Ca4Zr3TaN8 (R-3m, No. 166), substitutional W impurity at the Zr site, 1 in 6
functional: HSE06
density of states within about 0.4 eV of the Fermi level: 0.160 states/eV per atom

ZrTiGeSi3 (C2, No. 5), (100) surface, 4.3 Å film
functional: PBEsol
density of states within about 0.2 eV of the Fermi level: 0.501 states/eV per atom

Cr4Ru8Be3Sn (Pm-3m, No. 221)
functional: LDA
volume: 12.1 Å³/atom

TaTe2Se2 (Pma2, No. 28)
functional: PBEsol+SOC
calculated band gap: 0.00 eV

UAs (Pm-3m), Pb substituting for As, 1 in 16
functional: r2SCAN
remark: doubtful: it includes the strain energy of another functional's geometry
substitution energy: 2.75 eV

NbNi2Te2Se (P21/m, No. 11), ultrathin sheet, 2 layers
functional: rVV10
density of states within about 0.2 eV of the Fermi level: 0.523 states/eV per atom

trigonal BaSi2 (P-3m1, No. 164), substitutional Ca impurity at the Ba site, 11.1% Ca
functional: PBEsol
density of states within about 0.4 eV of the Fermi level: 0.356 states/eV per atom

Cs2MoBr6 (Fm-3m, No. 225), substitutional Se impurity at the Br site, 1 in 24
functional: OFR2
density of states within about 0.4 eV of the Fermi level: 0.356 states/eV per atom
spin polarisation near the Fermi level: 99.18 %
net spin moment of the cell: 7.006 μB
largest spin moment on one atom: 1.722 μB

TlHgInCl6 (P312), neutral Cl interstitial, 27-atom cell
functional: AM05
net spin moment of the cell: 1 μB
largest spin moment on one atom: 0.462 μB

La3Bi2Te (P-3m1, No. 164), (11-20) surface, 6.9 Å film
functional: r2SCAN
surface energy: 0.92 J/m2

Li2TiTeO6 (R3, No. 146)
functional: M06-SX
calculated widest gap near the Fermi level: 4.692 eV
calculated gap between filled and empty levels: 4.692 eV
expt.: Li2TiTeO6 (Pnn2): band gap 3.67 eV

BaPt2Zn4 (P42/mnm, No. 136)
functional: r²SCAN+D3(BJ)
formation energy: -0.57 eV/atom

2H-MoSSe (P63mc, No. 186), ultrathin sheet, 1 layer
functional: SCAN
remark: doubtful
electron affinity: 4.59 eV

Ru5Pt (P-6m2, No. 187)
functional: PBEsol
elastic constant C33: 606.0 GPa
elastic constant C44: 139.5 GPa
Poisson's ratio (Hill average): 0.281
longitudinal speed of sound in a polycrystal: 6.274 km/s
transverse speed of sound in a polycrystal: 3.462 km/s
elastic Debye temperature: 480.9 K

Pd2Sn3 (P63/mmc, No. 194), (0001) surface, 19.5 Å film
functional: r²SCAN+SOC
work function: 4.05 eV

ScTaAl4 (F-43m, No. 216), neutral Ta vacancy defect, 24-atom cell, from the pure elements
functional: HSE06
remark: doubtful: it includes the strain energy of another functional's geometry
formation energy: 1.84 eV

ordered Ga0.75Al0.25Se (P63mc, No. 186), neutral Se vacancy defect (site 4 of 4), 48-atom cell, from the pure elements
functional: HSE06+D3(BJ)
remark: doubtful: it includes the strain energy of another functional's geometry
formation energy: 3.47 eV

YSc2S3 (P-3m1, No. 164)
functional: SOGGA
calculated band gap: 0.00 eV

BaSr2Mg2In2 (R-3m, No. 166), (11-20) surface, 13.0 Å film
functional: AM05
remark: doubtful: it includes the strain energy of another functional's geometry
surface energy: 0.72 J/m2

LuAgTe2 (P-421m, No. 113), (100) surface, 3.4 Å film
functional: WC
electron affinity: 4.11 eV

ScMoB2 (Amm2, No. 38), (010) surface, 9.7 Å film
functional: r2SCAN
work function: 3.62 eV

Co2Si3 (P-3m1, No. 164), (0001) surface, 4.6 Å film
functional: r2SCAN
remark: doubtful: a missing or small moment may come from starting with too little spin, or none
work function: 4.77 eV

Po (Pm-3m, No. 221), (311) surface, 8.0 Å film
functional: optPBE-vdW
work function: 4.42 eV

ordered In0.5Ga0.5As (Cmmm, No. 65)
functional: mBEEF
remark: doubtful: it includes the strain energy of another functional's geometry
energy of mixing from InAs and GaAs in the P42/mnm structure: 14.79 meV/atom